1. CuMo5 (Cmmm): WC density of electronic states g(E) within roughly 0.2 eV on either side of the Fermi level 1.094 states/eV per atom
2. β-MnB, -2% biaxial strain in the (100) plane: DFT-PBEsol net spin moment 0.8 μ_B/atom [experimental value: unstrained MnB (Pnma): saturation moment per atom = 0.92 μB (10 K, vibrating sample magnetometry)]
3. orthorhombic RuAu$_{3}$ (Cmmm): BEEF-vdW atomic volume 17 Å³ per atom
4. Mg6Ga3Si2Ge (C2): DFT (LDA) calculated energy gap 0.0 eV
5. AlB2-type HfB2 (P6/mmm), +2% uniaxial strain along [1-100]: DFT-r2SCAN atomic volume 10 Å³ per atom [experimental value: unstrained HfB2 (P6/mmm): volume = 9.90 Å³/atom (diffraction)]
6. tetragonal Ga$_{7}$NP$_{6}$ (I$\bar{4}$m2): PET-OMAD-S (machine-learned potential) formation enthalpy -0.3 eV per atom
7. rhombohedral TaTi$_{2}$N$_{3}$ (R32): DFT-PBEsol atomic volume 10 Å³ per atom
8. monoclinic Ca$_{2}$Cu$_{2}$Ge$_{2}$C (C2/m): DFT (LDA) (remark: doubtful: it includes the strain energy of another functional's geometry) formation enthalpy -0.2 eV per atom
9. rhombohedral In$_{2}$Ga$_{2}$Al$_{3}$N$_{7}$ (R3m): DFT-PBEsol K$_{0}$ 173 GPa
10. trigonal SrLaAu$_{2}$P$_{2}$ (P$\bar{3}$m1), -3.6% uniaxial strain along [11-20]: DFT-PBEsol lowest zone-center optical phonon frequency (negative if imaginary) 56.30 cm-1
11. CsFeF6 (R-3m): DFT-HSE06 largest local magnetic moment (spin contribution) 2.624 μ_B
12. monoclinic ordered Rb$_{0.5}$Cs$_{0.25}$K$_{0.25}$AgSe (C2/m): r²SCAN+SOC atomic volume 30 Å³ per atom
13. orthorhombic MoRh (Cmmm): DFT-r2SCAN electron-phonon resistivity at 300 K 7 μΩ·cm
14. hexagonal TaRh$_{3}$ (P6$_{3}$/mmc), on the lattice of WRh3: DFT-r2SCAN lowest zone-center optical phonon frequency (negative if imaginary) 107.8 cm-1
15. monoclinic Zn$_{3}$PI$_{3}$ (Pm), -2.4% uniaxial strain along [100]: DFT-PBEsol (remark: without LO-TO splitting) highest-frequency Γ mode without LO–TO splitting 385 cm-1
16. tetragonal Ba$_{4}$PTe$_{2}$I (I4/mmm): DFT-r2SCAN lowest zone-center optical phonon frequency (negative if imaginary) 37.35 cm-1
17. rhombohedral LiY$_{4}$Zn$_{2}$Al (R$\bar{3}$m): PET-OMAD-S (machine-learned potential) VRH shear modulus G 26.31 GPa, VRH Young's modulus 67.33 GPa, c$_{11}$ 99.77 GPa, c$_{12}$ 34.38 GPa, c$_{13}$ 21.05 GPa, c$_{33}$ 106.2 GPa
18. orthorhombic SnO (Pmn2$_{1}$), -2% biaxial strain in the (001) plane: DFT (LDA) (remark: doubtful: it relaxed to a cell whose proportions differ from the given one's by over 8%) calculated direct gap E$_{g}$,dir 1.626 eV [experimental value: unstrained SnO (P4/nmm): smallest direct gap = 2.27 eV]
19. rhombohedral LaPdNiZn (R3m): DFT-PBEsol K$_{0}$ 88 GPa
20. tetragonal Zr$_{2}$PdGa (P4/mmm): DFT-PBEsol K$_{0}$ 131 GPa
21. cubic TiNbMoCu (F$\bar{4}$3m), -0.5% biaxial strain in the (001) plane: DFT-PBEsol density of electronic states g(E) within roughly 0.2 eV on either side of the Fermi level 0.992 states/eV per atom, mean magnitude of the group velocity on the Fermi surface 3.399 10⁵ m/s, strain energy 0.335 meV atom⁻¹, ⟨σ$_{∥}$⟩ (tension positive) -0.714 GPa
22. GeSi5 (P3m1), -1.5% biaxial strain in the (0001) plane: DFT-r2SCAN out-of-plane strain ε$_{⊥}$ for the (0001) orientation 0.601 %
23. infinite-layer SrCuO2 (P4/mmm), +1.6% biaxial strain in the (001) plane, other dimensions held: LDA (VWN) density of electronic states g(E) within roughly 0.2 eV on either side of the Fermi level 0.192 states/eV per atom, mean magnitude of the group velocity on the Fermi surface 6.434 10⁵ m/s
24. hexagonal Sc$_{2}$S (P6$_{3}$mc): DFT-r2SCAN lowest zone-center optical phonon frequency (negative if imaginary) 63.31 cm-1